DFT results

HSE predicts that Cl substituting for I (site 2 of 2) in a sheet of Bi2SSeI2 (1 in 12) has a calculated largest energy gap near the Fermi level of 2.223 eV and a calculated E_LUMO − E_HOMO of 2.223 eV.
GGA-PBEsol predicts that FeTl2LiF6 [Fm-3m] has a calculated largest energy gap near the Fermi level of 1.473 eV and a calculated E_LUMO − E_HOMO of 1.473 eV.
HSE gives ordered Mg0.25Hg0.25Zn0.5S [R3m] a calculated largest energy gap near the Fermi level of 2.029 eV and a calculated E_LUMO − E_HOMO of 2.029 eV.
TPSS gives In on the Si site in Si2N2O [Cmc2_1] (substitution level 1/16) a calculated largest energy gap near the Fermi level of 4.565 eV and a calculated E_LUMO − E_HOMO of 0.000 eV.
When undoped AlN (zinc blende, F-43m) is measured, the band gap is 5.34 eV (indirect). CAM-B3LYP gives Na on the Al site in cubic AlN [F-43m] (substitution level 1/27) a calculated largest energy gap near the Fermi level of 3.410 eV, a calculated E_LUMO − E_HOMO of 0.000 eV, a net spin magnetisation per cell of 2 Bohr magnetons and a largest atomic spin magnetic moment of 0.317 Bohr magnetons.
HSE06+D3(BJ) gives ordered WS1.5Se0.5 [P1] a calculated largest energy gap near the Fermi level of 1.298 eV and a calculated E_LUMO − E_HOMO of 1.298 eV.
HSE predicts that Ti on the Cd site in stannite-type CdCu2GeTe4 (substitution level 1/5) (remark: doubtful: a hybrid seldom loses a moment, so this one has probably kept a false state from its start) has a calculated largest energy gap near the Fermi level of 0.494 eV, a net spin magnetisation per cell of 0.000 Bohr magnetons and a largest atomic spin magnetic moment of 0.894 Bohr magnetons.
When U3O8 (Amm2) is measured, the band gap is 1.89 eV (film, UV-vis spectroscopy). HISS predicts that Hf on the U site in U3O8 [P-62m] (x_Hf = 16.7%) (remark: doubtful) has a calculated largest energy gap near the Fermi level of 4.399 eV.
GGA-PBEsol predicts that Ti substituting for Sb in SbFeO2F2 [C2/c] (1 in 6) has a calculated largest energy gap near the Fermi level of 0.757 eV and a calculated E_LUMO − E_HOMO of 0.000 eV.
HSE gives a neutral vacant O site (site 1 of 4) in monazite-type CaSO4 [P2_1/c] (cell size N_atoms = 24) a calculated largest energy gap near the Fermi level of 6.693 eV and a calculated E_LUMO − E_HOMO of 6.693 eV.
HSE gives ordered In0.75Al0.25As [I-42m] a calculated largest energy gap near the Fermi level of 0.961 eV and a calculated E_LUMO − E_HOMO of 0.961 eV.
r2SCANh gives a neutral Na-on-K antisite defect (20-fold site) in ordered K1.5Na0.5PO3F [P-3m1] (cell size N_atoms = 28) a calculated largest energy gap near the Fermi level of 6.176 eV and a calculated E_LUMO − E_HOMO of 6.176 eV.
HSE gives Na substituting for Li in LiLuNiGe [F-43m] (1 in 8) (remark: doubtful) a calculated largest energy gap near the Fermi level of 0.719 eV.
r2SCANh gives a neutral vacant Si site (4-fold site) in ordered Sn0.5GeSi1.5N4 [Imm2] (cell size N_atoms = 28) (remark: doubtful: the cell, or its vacuum, may be too small for this result) a calculated largest energy gap near the Fermi level of 1.974 eV and a calculated E_LUMO − E_HOMO of 0.876 eV.
HSE gives Cu on the Mg site in SnMg6O8 [Fm-3m] (substitution level 1/24) a calculated largest energy gap near the Fermi level of 3.456 eV, a calculated E_LUMO − E_HOMO of 3.456 eV, a net spin magnetisation per cell of 1 Bohr magnetons and a largest atomic spin magnetic moment of 0.776 Bohr magnetons.
Experimentally, undoped SnCdCu2S4 (stannite, I-42m) has a band gap of 1.29 eV (direct). HSE predicts that Se on the Cd site in stannite SnCdCu2S4 [I-42m] (substitution level 1/4) has a calculated largest energy gap near the Fermi level of 1.299 eV and a calculated E_LUMO − E_HOMO of 1.299 eV.